PBEsol predicts that Sc2ZrO in Cmmm has an electronic DOS in a window of about ±0.2 eV centered on the Fermi energy of 0.955 states/eV per atom, an average vF of 2.870 10⁵ m/s, a Voigt–Reuss–Hill shear modulus of 51.09 GPa, a Hill-averaged Young's modulus of 131.4 GPa, a free-carrier plasma energy averaged over all directions of 3.982 eV and a direction-averaged ρλ of 10.49 10⁻¹⁶ Ω m².
vdW-DF-C09 gives VO2F in Imma a V/N of 12.5 Å3/atom.
LDA predicts that orthorhombic NiSi in Pnma (uniaxial [001] strain of -3%) has an electronic DOS in a window of about ±0.2 eV centered on the Fermi energy of 0.221 states/eV per atom, an E_strain of 4.946 meV atom⁻¹ and a uniaxial stress (tension positive) of -4.846 GPa.
r²SCAN+D3(BJ) predicts that C₂H₆Zn in P2₁/c (at 1 GPa) (remark: without LO-TO splitting) has a top zone-centre optical mode of 3123 cm⁻¹.
r2SCAN gives AlNbO₄ in F-43m (remark: doubtful) a direction-averaged hole mass mh (harmonic mean) of 2.349 m₀.
LDA gives LiAgTa₂Se₆ in R3 an electron band mass of 0.35 m₀.
HSE06+D3(BJ) predicts that Hf₂SnS₂Se₄ in P3m1 (uniaxial [11-20] strain of +2%) has a calculated band gap of 0.96 eV.
LDA predicts that TiTaNbAl₉ in Fmm2 has a heat of formation of -0.41 eV per atom.
PBEsol predicts that CoNi₂Ga in P4/mmm (-3% [001] uniaxial strain, lateral dimensions fixed) has an electronic DOS in a window of about ±0.2 eV centered on the Fermi energy of 1.092 states/eV per atom, an average vF of 2.088 10⁵ m/s, a spin polarisation in the vicinity of the Fermi level of -67.19 %, a largest local magnetic moment (spin contribution) of 1.219 Bohr magnetons, an E_strain of 9.325 meV atom⁻¹ and a uniaxial stress (tension positive) of -9.197 GPa.
mBEEF gives BaMgAsH in P3m1 a heat of formation of -0.94 eV per atom.
GFN1-xTB (tight binding) predicts that LiAg₃I₄ in I-42m (biaxial ε∥ = +1%, (001) plane) has a V/N of 34.6 Å3/atom.
PBEsol gives Ag₂CdZrS₄ in I-42m (biaxial ε∥ = -0.5%, (100) plane) (remark: without LO-TO splitting) a top zone-centre optical mode of 358 cm⁻¹.
LDA predicts that full-Heusler TiRu₂Ge has a frequency of the lowest Γ-point optical mode (negative values denote imaginary frequencies) of 212.8 cm⁻¹.
HSE06 predicts that In₄Sn in C2/m (biaxial ε∥ = +1.5%, (001) plane) has a calculated band gap of 0.00 eV.
HSE06 gives Cu2TiAs2 in P-3m1 a C33 of 177.1 GPa, a C44 of 61.62 GPa, a ν (Hill average) of 0.302, a longitudinal sound velocity vl (polycrystalline) of 5.235 km s⁻¹, a vt (polycrystal) of 2.789 km s⁻¹ and a Debye characteristic temperature from elastic data of 367.9 K.
PBEsol predicts that A15 W (biaxial ε∥ = -1.5%, (001) plane) (remark: without LO-TO splitting) has a top zone-centre optical mode of 273 cm⁻¹.
PBEsol gives SrRh₂P₂ in P3₂21 a Voigt–Reuss–Hill shear modulus of 55.50 GPa, a Hill-averaged Young's modulus of 145.4 GPa, a C11 of 188.0 GPa, a C12 of 103.1 GPa, a C13 of 86.81 GPa and a C33 of 219.7 GPa.
N12 predicts that MgHg₅SSe₅ in Cm has a heat of formation of -0.24 eV per atom.
PBEsol gives B20 MnGe (at 5 GPa) a frequency of the lowest Γ-point optical mode (negative values denote imaginary frequencies) of 146.5 cm⁻¹.
evGW0@r²SCAN predicts that In₂GaAlP₂As₂ in Cm has a calculated band gap of 1.57 eV.
HSE06 gives C54 TiSi2 in Fddd (-1.6% biaxial strain in the (100) plane) a calculated band gap of 0.00 eV. Measurements on unstrained TiSi2 (Fddd) find a band gap of 0 eV (a metal, no gap).
r2SCAN gives Li₄PoTe in P4/mmm a static k value of 8.5.
LDA gives In₄P₃Sb in Amm2 a V/N of 27.0 Å3/atom.
HISS gives Mg₂PbGePAs₃ in P1 a calculated band gap of 1.54 eV.